[LDA] WIrS in Pmn2_1: volume per atom = 16.9 Å³ per atom
[PBEsol] WLa2O6 in I-42m, (001) biaxial strain, ε = +2%: volume per atom = 16.6 Å³ per atom [expt.: unstrained WLa2O6 (Pmn21): volume 15.04 Å³/atom (298 K, diffraction)]
[PBEsol] ordered Sn0.125Ge0.625Si0.25 in P3m1, P3m1-type order, 30% pairs of dissimilar atoms: volume per atom = 23.5 Å³ per atom
[optB86b-vdW] Os in P63/mmc: volume per atom = 14.2 Å³ per atom [expt.: volume 13.99 Å³/atom (diffraction)]
[PBEsol] Lu2O3 in P-3m1: volume per atom = 12.2 Å³ per atom [expt.: Lu2O3 (I213): volume 14.02 Å³/atom (diffraction)]
[PBE+U] Gd3Pd4As2P2 in Pmmm: volume per atom = 19.2 Å³ per atom
[PBEsol] CO2 in P6_422: volume per atom = 8.1 Å³ per atom [expt.: CO2 (Pa-3): volume 14.82 Å³/atom (150 K, diffraction)]
[r2SCAN] ordered Hf0.25Zr0.75O2 in P-4m2: volume per atom = 11.2 Å³ per atom
[r2SCAN] Sn2Sr2O5Te in I422, at p = 2 GPa: volume per atom = 16.3 Å³ per atom
[PBE+D3(BJ)] AlN, (10-10) biaxial strain, ε = +1.6%: volume per atom = 10.6 Å³ per atom [expt.: unstrained AlN (P63mc): volume 10.43 Å³/atom (diffraction)]
[r2SCAN] Al5Ta3 in Pmmm, (010) biaxial strain, ε = -1.2%: volume per atom = 15.9 Å³ per atom
[Tersoff (force field)] 33R-SiC, +1.6% strain applied along the [0001] axis: volume per atom = 10.2 Å³ per atom [expt.: unstrained SiC (P3m1): volume 10.33 Å³/atom (diffraction)]
[rev-vdW-DF2] PdPtSe4 in P2_1/c: volume per atom = 22.3 Å³ per atom
[PBE] hexagonal diamond Sn in P63/mmc: volume per atom = 36.7 Å³ per atom [expt.: Sn (I41/amd): volume 27.05 Å³/atom (diffraction)]
[r2SCAN+D3(BJ)] Na2La2Si3O10 in I4/mmm: volume per atom = 10.6 Å³ per atom
[PBEsol] ordered SrZr0.5Ti0.5O3 in P4/mmm, P4/mmm-type order, 67% pairs of dissimilar atoms: volume per atom = 12.9 Å³ per atom
[GFN1-xTB (tight binding)] AlB7N8 in Pmm2 (remark: doubtful: it relaxed to a cell whose proportions differ from the given one's by over 8%): volume per atom = 10.6 Å³ per atom
[rVV10] CdSiSeTe2 in R3m, (0001) biaxial strain, ε = -3.6%: volume per atom = 26.0 Å³ per atom
[PBEsol] Zr4AlN3 in P63/mmc, at 2.5 GPa: volume per atom = 13.8 Å³ per atom
[LDA] FeSrCO2 in P4/mmm: volume per atom = 11.1 Å³ per atom
[PBE] FeIr2Ni4Ge in P4/mmm, -1.5% biaxial strain in the (100) plane: volume per atom = 12.2 Å³ per atom
[PBE+D3(BJ)] MoNbSe2Te2 in P-6m2, at p = 1.5 GPa: volume per atom = 21.7 Å³ per atom
[PBEsol] ordered Mg0.5Zn0.5O in Pmn2_1: volume per atom = 11.9 Å³ per atom
[PBEsol] TaSbS5 in I4mm: volume per atom = 33.0 Å³ per atom
[PET-OMat-S (machine-learned potential)] GePb7 in P-43m: volume per atom = 40.7 Å³ per atom
[SevenNet-l3i5 (machine-learned potential)] TiSi3O8 in C2: volume per atom = 17.8 Å³ per atom
[PBE] Fe2OF3 in Cmcm, (001) biaxial strain, ε = +1% (remark: not the ground state): volume per atom = 12.2 Å³ per atom
[GFN1-xTB (tight binding)] TiMo2PtS8 in P3m1, +1% biaxial strain in the (0001) plane (remark: doubtful: it relaxed to a cell whose proportions differ from the given one's by over 8%): volume per atom = 17.6 Å³ per atom
[PBE+U] CaCoSiO4 in Pnma: volume per atom = 12.6 Å³ per atom
[PBEsol] ordered Sc0.6Al0.4N in Immm: volume per atom = 10.1 Å³ per atom
[LDA] InScO3 in P6_3/mmc: volume per atom = 12.4 Å³ per atom
[PBEsol] Zn2Na2CTe in Pmm2: volume per atom = 20.8 Å³ per atom